Task: estimate the DFT-r2SCAN result for cesium orthovanadate (Pmmn, #59).
Answer: magnetic moment 0.00 μB/atom

Task: estimate the DFT-PBEsol result for Li2MoO4 (Fd-3m).
Answer: volume 10.6 Å³/atom
Experimentally, Li2MoO4 (R-3) has a volume of 13.49 Å³/atom (150 K, diffraction).